ZnFeIrO₆ (P3̄1c, trigonal) was studied in r2SCAN+U (remark: without LO-TO splitting), where its highest zone-center phonon equals 701 cm-1.
rocksalt strontium oxide (Fm3̄m, cubic) was studied in r²SCAN (remark: without LO-TO splitting), where its highest zone-center phonon equals 214 cm-1. Experiment gives it a highest zone-centre phonon of 227 cm⁻¹ (infrared dielectric response).
Within r²SCAN, Y₄GeO₈ (Pnma, orthorhombic) (remark: without LO-TO splitting) is found to have a highest zone-center phonon of 779 cm-1.
Within r2SCAN+U, LaCrTeO₆ (P3̄1c, trigonal) (remark: without LO-TO splitting) is found to have a highest zone-center phonon of 728 cm-1.
Within r2SCAN+rVV10, tellurium dioxide (P1̄, triclinic) (remark: without LO-TO splitting) is found to have a highest zone-center phonon of 733 cm-1. Measurements on TeO2 (alpha-TeO2 tetragonal, P41212) find a highest zone-centre phonon of 784 cm⁻¹ (single crystal, polarized Raman).
Within r²SCAN, CsHIF₇ (P1̄, triclinic) (remark: without LO-TO splitting) is found to have a highest zone-center phonon of 2628 cm-1.
MnInF4 (P-1) was studied in r2SCAN+U (remark: has imaginary modes; without LO-TO splitting), where its highest zone-center phonon equals 449 cm-1.
Ba2FeInO5 (Imma) was studied in r2SCAN+U (remark: without LO-TO splitting), where its highest zone-center phonon equals 766 cm-1.
Within r2SCAN+rVV10, Cs₂MnTe₂ (Ibam, orthorhombic) (remark: without LO-TO splitting) is found to have a highest zone-center phonon of 193 cm-1.
NaP5 (Pnma) was studied in r²SCAN (remark: has imaginary modes; without LO-TO splitting), where its highest zone-center phonon equals 497 cm-1.
Within r²SCAN, cubic ZrO2 (Fm-3m) (remark: without LO-TO splitting) is found to have a highest zone-center phonon of 574 cm-1. Experiment gives ZrO2 (monoclinic, P21/c) a highest zone-centre phonon of 753 cm⁻¹ (powder, Raman spectroscopy).
YbAuIn (P6̄2m, hexagonal) was studied in r²SCAN (remark: without LO-TO splitting), where its highest zone-center phonon equals 139 cm-1.
Within r2SCAN+rVV10, BaYAuTe₂S (Cmcm, orthorhombic) (remark: has imaginary modes; without LO-TO splitting) is found to have a highest zone-center phonon of 219 cm-1.
CoTeO4 (P2/m) was studied in r2SCAN+U+rVV10 (remark: without LO-TO splitting), where its highest zone-center phonon equals 694 cm-1.
Within r²SCAN, SrCaLaSbO₆ (Pc, monoclinic) (remark: without LO-TO splitting) is found to have a highest zone-center phonon of 684 cm-1.
Within r2SCAN+U, FeSb₂O₆ (P4₂/mnm, tetragonal) (remark: without LO-TO splitting) is found to have a highest zone-center phonon of 776 cm-1.